Computed values

- CsRb3TeSe in I212121: SevenNet-0 (machine-learned potential) cell volume per atom 50.6 Å³/atom
- Ir2In2B in Immm, at 1.5 GPa: LDA cell volume per atom 15.3 Å³/atom
- monoclinic CuNiO₂ in C2/m, +0.5% isotropic strain within the (001) plane: N12 cell volume per atom 9.3 Å³/atom
- β1-AlCu₃: HSE06 cell volume per atom 12.5 Å³/atom
- HfAuCu in P4/nmm: PBEsol cell volume per atom 16.4 Å³/atom
- tetragonal HfSe₄Sr₂ in I4/mmm: r²SCAN+SOC cell volume per atom 29.4 Å³/atom
- trigonal F₆LiPtRb in P312: r²SCAN+SOC cell volume per atom 16.5 Å³/atom
- tetragonal B₃P₂Sb in P4̄m2: PET-MAD-S 1.6 (machine-learned potential) cell volume per atom 13.6 Å³/atom
- hexagonal CoMn₅ in P6̄2m: HSE06 cell volume per atom 10.0 Å³/atom
- cubic MgNSc₃ in Pm3̄m: SCAN cell volume per atom 18.3 Å³/atom
- CdSiBi2 in I-42d, -2% uniaxial strain along [100]: PBEsol cell volume per atom 32.9 Å³/atom
- orthorhombic ordered Hf₀.₅Zr₀.₅SnO₄ in Immm: r²SCAN+D3(BJ)-ATM cell volume per atom 12.4 Å³/atom
- tetragonal Ba₃Te₆Ti₂ in I4/mmm: MACE-MPA-0 (machine-learned potential) cell volume per atom 36.6 Å³/atom
- Hf2Se3Te in P3m1, -2.25% uniaxial strain along [1-100]: r²SCAN+D3(BJ) cell volume per atom 26.2 Å³/atom
- K2AuCuSe2 in C2/m: PBEsol cell volume per atom 30.7 Å³/atom
- hexagonal IrLaZn in P6̄m2, uniaxial [11̄00] strain of +2.4%: HSE06 cell volume per atom 22.0 Å³/atom
- tetragonal NaRbS in P4/nmm: MACE-MPA-0 (machine-learned potential) cell volume per atom 28.5 Å³/atom [experiment: volume 27.78 Å³/atom (diffraction)]
- monoclinic MnTa₂ in P2₁/m: PBEsol cell volume per atom 15.3 Å³/atom
- Ga3TeSe2 in Cm: rVV10 cell volume per atom 27.7 Å³/atom
- orthorhombic ordered Ba₀.₂₅Sr₀.₅Ca₀.₂₅Se in Cmmm: r2SCAN cell volume per atom 31.0 Å³/atom
- CsBaCO3F in P-6m2: SCAN+rVV10 cell volume per atom 19.4 Å³/atom
- rock-salt SnS in Fm-3m: PET-MAD-S 1.6 (machine-learned potential) cell volume per atom 24.7 Å³/atom [experiment: volume 24.39 Å³/atom (diffraction)]
- tetragonal MoNb₂Pd in P4/mmm: HSE06 cell volume per atom 16.5 Å³/atom
- orthorhombic AgAu in Pmma: PBEsol cell volume per atom 16.8 Å³/atom
- Ni2AuGa in P4/mmm, -2.4% biaxial strain in the (001) plane: HSE06 cell volume per atom 12.7 Å³/atom
- tetragonal MgSc₂Zr in P4/mmm: SCAN cell volume per atom 23.6 Å³/atom
- hafnium indium carbide MAX phase, P = 16 GPa: TPSS cell volume per atom 15.9 Å³/atom
- delta′-niobium nitride in P6₃/mmc, uniaxial [0001] strain of -1.6%: r²SCAN+rVV10 cell volume per atom 10.5 Å³/atom [experiment: unstrained NbN (P63/mmc): volume 10.55 Å³/atom (diffraction)]
- orthorhombic AgCa₂Mg in Cmmm: PBEsol cell volume per atom 27.0 Å³/atom
- tetragonal Lu₄N₃ in I4/mmm: r2SCAN cell volume per atom 15.3 Å³/atom
- rhombohedral BNbTe in R3̄m: rVV10 cell volume per atom 17.4 Å³/atom
- cubic F₆WYb in Fm3̄m: SevenNet-0 (machine-learned potential) cell volume per atom 19.3 Å³/atom